According to DFT-LDA, Al2C6Cl10N2S4 [#2] has a hole effective mass (harmonic mean over directions) of 2.334 m0.
According to rev-vdW-DF2, GeMgO2 [#107] has a hole effective mass (harmonic mean over directions) of 1.023 m0.
According to TASK, C27H22N2O [#2] has a hole effective mass (harmonic mean over directions) of 2.775 m0.
According to r2SCAN meta-GGA, GeC (germanium carbide) [#160] (cell parameters taken from SiC) has a calculated band gap E_g of 2.17 eV.
At the PET-OMat-S (machine-learned potential) level, Ba2SrCoSe6 [Fm-3m] shows an elastic stiffness coefficient c11 of 77.03 GPa, an elastic stiffness coefficient c12 of 23.83 GPa and an elastic stiffness coefficient c44 of -2.39 GPa.
At the MVS level, BGaN2 [#156] (biaxially strained by -2% in the (0001) plane) shows an electron effective mass m* of 0.39 m0.
According to DFT (PBEsol), O4UY [#123] (biaxially strained by +2.4% in the (001) plane) (remark: doubtful) has a N(E) within ~0.2 eV of E_F of 0.850 states/eV per atom and a spin polarization around the Fermi energy of 98.24 %.
At the PET-OMat-S (machine-learned potential) level, Hf2TiPd2Ni2Sb4 [Pm] (at 4 GPa) shows a volume of 18.8 A^3/atom.
At the PET-OMAD-S (machine-learned potential) level, Lu2MoO6 [#121] (remark: without LO-TO splitting) shows a highest optical phonon frequency at Γ of 900 cm⁻¹.
According to HSE06 hybrid DFT, wurtzite-stannite Cu2GeHgS4 (biaxially strained by +0.75% in the (010) plane) has an a-axis length of 7.790 angstrom, a unit cell dimension b of 6.549 angstrom, a c-axis lattice parameter of 6.385 angstrom, a density ρ of 5.389 g cm⁻³, an average nearest-neighbor distance of 2.299 angstrom and a distance from germanium to the closest atom in its first coordination shell of 2.236 angstrom. In the lab, Cu2GeHgS4 (Pmn21) shows a = 7.688, b = 6.556, c = 6.314 Å (X-ray powder diffraction, on the paper's own axes). In the lab, unstrained Cu2GeHgS4 (high-temperature orthorhombic, Pmn21) shows a density of 5.5185 g/cm³ (calculated from X-ray cell).
At the DFT (PBEsol) level, ordered ErTe0.5S0.5 [#166] shows a total magnetic moment per atom of 1.14 μB per atom.
According to r2SCAN+rVV10, Fe2Ni9Si [#123] has a volume of 10.6 A^3/atom.
According to r2SCAN+SOC, Li3LuAs2 [P-3m1] has a ΔE_f of -1.12 eV per atom.
At the MACE-MPA-0 (machine-learned potential) level, Au4HfZn [#12] shows a volume of 17.9 A^3/atom.
According to r2SCAN meta-GGA, NiO4V [#12] (+3% axial strain in the [010] direction) has a total magnetic moment per atom of 0.17 μB per atom.
According to SevenNet-l3i5 (machine-learned potential), As2IrMnSr [#22] (+0.8% axial strain in the [001] direction) has an energy relative to the unstrained structure of 0.270 meV/atom and a stress along the uniaxial loading direction (positive for tension) of 0.540 GPa.
According to rVV10, C10H4Cl5NO2S [#2] (-2% axial strain in the [001] direction) has an electron effective mass m* of 4.00 m0.
According to PET-OMat-S (machine-learned potential), Gd3O7Ru [#63] has a volume of 13.4 A^3/atom. Experimentally, it has a volume of 13.11 Å³/atom (diffraction).
According to PET-OMat-S (machine-learned potential), Pt9RuW2 [#123] has a bulk modulus K of 250 GPa.
According to r2SCAN meta-GGA, Al4CuIr2 [#166] has a volume of 14.6 A^3/atom.
According to SOGGA11, Ir8Ni3 [#12] has a N(E) within ~0.4 eV of E_F of 1.264 states/eV per atom.
At the rev-vdW-DF2 level, ordered PtS1.5Te0.5 [#12] shows a volume of 21.1 A^3/atom.
According to PBEsol+SOC, TaNiCo2 [P4/mmm] has a total magnetic moment per atom of 0.19 μB per atom.
According to PET-OMat-S+D3(BJ) (machine-learned potential), HfS3Se3Zr2 [#8] (remark: without LO-TO splitting) has a highest optical phonon frequency at Γ of 313 cm⁻¹.